First-principles data

At the optB88-vdW level, AsSb₃Se₃Te₃ [Cm] shows a V/N of 30.4 Å³ per atom.
At the DFT (PBEsol) level, La2YAl3O9 [Cmmm] (+2.4% biaxial strain in the (001) plane, other dimensions held) shows an average nearest-neighbor distance of 2.048 Å, a shortest bond length from Al to its first coordination sphere of 1.870 Å and a longest center-to-vertex distance in the Al coordination polyhedron of 1.933 Å.
According to PBE+D3(BJ), Mg₂SnS₃ [Immm] has a V/N of 20.1 Å³ per atom.
At the r2SCAN meta-GGA level, Cu3CrF6 [I4/mmm] shows a net magnetization of 0.00 μ_B/atom.
According to PBE+U, K₂Co₃TiF₁₂ [R3̄m] has a net magnetization of 0.50 μ_B/atom.
According to r2SCAN+rVV10, tau-AlMn [P4/mmm] has an electronic density of states near the Fermi level (within about 0.2 eV) of 0.512 states/eV per atom, an average vF of 4.879 10⁵ m/s, a spin polarization near EF of -47.76 % and a largest single-site spin moment (m_max) of 2.724 μB. Experiment gives AlMn (τ, P4/mmm) an ordered moment of 1.94 μB (for Mn).
At the PBE+D3(BJ) level, CaIn₂Se₄ [I4̄2m] shows a hole effective mass mh* harmonically averaged over directions of 1.444 mₑ.
At the DFT (PBEsol) level, RhPtAl₂ [P4/mmm] shows a lowest Γ-point phonon frequency excluding acoustic modes (imaginary reported as negative) of 105.0 1/cm.
At the rigid-ion Morse (force field) level, diopside (CaMgSi2O6) [C2/c] shows a V/N of 11.3 Å³ per atom. Experiment gives it a volume of 10.98 Å³/atom (diffraction).
According to DFT (PBEsol), GaY₂N₃ [P3m1] (remark: doubtful: it includes the strain energy of another functional's geometry) has an E_form of -1.13 eV per atom.
At the r2SCAN meta-GGA level, a two-dimensional crystal of TaTeSe shows a workfunction of 5.18 eV.
According to vdW-DF2, Ti₃VB₄ [Pm] (+2% biaxial strain in the (001) plane) has a theoretical electronic band gap of 0.00 eV.
According to GW (G0W0 from PBE), rock-salt NaF (+1% biaxial strain in the (001) plane) has a theoretical smallest valence-to-conduction band gap at the same k-point of 10.77 eV. As measured, unstrained NaF (Fm-3m) has a band gap of 11.5 eV (approximate).
At the DFT (PBE) level, Ti₂CSi [R3̄m] (at 2 GPa) shows a unit-cell edge length a of 3.042 Å, a c lattice constant of 19.42 Å, a density ρ of 4.347 g/cm^3, an average nearest-neighbor distance of 2.261 Å and an average Ti-site bond length (3 nearest neighbors) of 2.112 Å.
According to GFN1-xTB (tight binding), SnSi₄C₂Ge₃ [Cm] (-2% uniaxial strain along [001]) has an electronic density of states near the Fermi level (within about 0.2 eV) of 0.168 states/eV per atom, a ΔE vs. the undeformed cell of 4.062 meV atom⁻¹ and an axial stress under uniaxial loading (tensile positive) of -3.692 GPa.
According to DFT (PBEsol), In₈P₇As [Fmm2] has a hole effective mass mh* harmonically averaged over directions of 0.090 mₑ.
According to rSCAN, Nb₂Ti₃N₅ [I4/mmm] has an electronic density of states near the Fermi level (within about 0.2 eV) of 0.439 states/eV per atom.
According to PBE+U, Ba₂MnB₂O₆ [R3̄m] has a V/N of 13.3 Å³ per atom.
According to DFT (PBEsol), Ge2Si9C [P3m1] (-0.8% biaxial strain in the (0001) plane) has a V/N of 18.7 Å³ per atom.
According to DFT (PBE), AlB₅P₆ [Cm] has a theoretical smallest valence-to-conduction band gap at the same k-point of 0.553 eV.
At the DFT-LDA level, YHF [F4̄3m] shows an electronic density of states near the Fermi level (within about 0.2 eV) of 0.398 states/eV per atom and an average vF of 4.513 10⁵ m/s.
At the rSCAN level, Sc3BPb [Pm-3m] (+4.5% shear strain between [110] and [001]) shows an electronic density of states near the Fermi level (within about 0.2 eV) of 0.227 states/eV per atom, a ΔE vs. the undeformed cell of 8.262 meV atom⁻¹ and a shear component of the stress tensor of 2.904 GPa.
At the revPBE level, Cu3Au-type VIr₃ shows a V/N of 14.2 Å³ per atom. When it is measured, the volume is 13.85 Å³/atom (diffraction).
According to SevenNet-0 (machine-learned potential), TaW₂Mo [P2/m] (+1% uniaxial strain along [010]) has a ΔE vs. the undeformed cell of 0.717 meV atom⁻¹ and an axial stress under uniaxial loading (tensile positive) of 1.401 GPa.
At the optB88-vdW level, MoNbSe₄ [P6̄m2] (remark: doubtful: it includes the strain energy of another functional's geometry) shows an E_form of -0.77 eV per atom.
At the revPBE level, ε-TiH₂ [I4/mmm] shows an electronic density of states near the Fermi level (within about 0.2 eV) of 0.521 states/eV per atom.
At the r2SCAN meta-GGA level, MnFe [P4/mmm] (+0.8% uniaxial strain along [001]) (remark: doubtful) shows an electronic density of states near the Fermi level (within about 0.2 eV) of 1.404 states/eV per atom, an average vF of 3.330 10⁵ m/s, a ΔE vs. the undeformed cell of 0.498 meV atom⁻¹ and an axial stress under uniaxial loading (tensile positive) of 2.228 GPa.
At the MACE-MPA-0 (machine-learned potential) level, NbTeF₂ [P4/mmm] (+3.6% biaxial strain in the (001) plane, other dimensions held) shows a lowest Γ-point phonon frequency excluding acoustic modes (imaginary reported as negative) of -146.6 1/cm.
At the DFT (PBEsol) level, ScNbO₄ [P4̄m2] (at 8 GPa) shows a V/N of 10.0 Å³ per atom.
According to DFT (PBE), Ag₃Bi₂ [P3̄m1] (remark: doubtful) has an average nearest-neighbor distance of 2.944 Å, a unit-cell edge length a of 4.769 Å and a mean radius of the first coordination shell around the silver site of 3.036 Å.
At the HSE06@PBE level, InGa2PAs2 [Imm2] shows a theoretical smallest valence-to-conduction band gap at the same k-point of 1.064 eV.
According to DFT (PBEsol), YScTa₂O₈ [P2] (+0.75% biaxial strain in the (010) plane) has a ΔE vs. the undeformed cell of 1.279 meV atom⁻¹ and a ⟨σ∥⟩ (tension positive) of 2.425 GPa.